HISS gives L12 Ni3Co a volume of 11.1 Å³/atom.

DFT (PBEsol) predicts that NaCu3TiS4 (P-43m) has a volume of 19.2 Å³/atom.

HSE06 hybrid DFT predicts that ScCo3B2 (P6/mmm) (remark: doubtful: it relaxed to a cell whose proportions differ from the given one's by over 8%) has a volume of 9.9 Å³/atom. Experimentally, it has a volume of 10.27 Å³/atom (diffraction).

DFT (PBEsol) predicts that CrB-type YSi (Cmcm) (-1.6% uniaxial strain along [100]) has a volume of 20.9 Å³/atom.

HSE06 hybrid DFT predicts that Be3ZnSe4 (P-43m) (at 2.5 GPa) has a volume of 17.9 Å³/atom.

PET-OMAD-S (machine-learned potential) predicts that Sb3GaPAs3 (R3m) has a volume of 31.3 Å³/atom.

HSE06+D3(BJ) gives Zn2TeS (P1) a volume of 23.4 Å³/atom.

PET-MAD-S 1.6+D3(BJ) (machine-learned potential) predicts that Ba3CaTe4 (Cmmm) has a volume of 40.1 Å³/atom.

r2SCAN+SOC predicts that YCoAl2 (Cmcm) has a volume of 17.7 Å³/atom.

DFT-LDA gives Ca2SiTe4 (I-42m) a volume of 36.4 Å³/atom.

DFT (PBEsol) predicts that Ba2CuNiO4 (C2/m) (-3% biaxial strain in the (001) plane) has a volume of 14.9 Å³/atom.

r2SCAN meta-GGA gives ZrHfRu2 (Fm-3m) a volume of 17.1 Å³/atom.